Computed values

| Formula | Space group | Case | measured | Method | Cell volume per atom [Å3/atom] |
|---|---|---|---|---|---|
| IrRhNi2Al4 | R-3m | - | - | GGA-PBEsol | 13 |
| FePtO4 | Imm2 | - | - | CHGNet 0.3.0 (machine-learned potential) | 11 |
| Ti2InN | R3m | -1.5% biaxial strain in the (11-20) plane | - | PET-OMAD-S (machine-learned potential) | 14 |
| In4PAsBiSb | Pm | - | - | r²SCAN | 32 |
| monteponite (cadmium oxide) | - | -1.5% [001] uniaxial strain | unstrained CdO (Fm-3m): volume 12.94 Å³/atom (diffraction) | LDA | 13 |
| BaSrHfS4 | I4mm | - | - | r²SCAN | 27 |
| CdMoF6 | R-3 | - | - | GGA-PBEsol | 15 |
| MnAlSn | P4/nmm | - | - | GGA-PBEsol | 17 |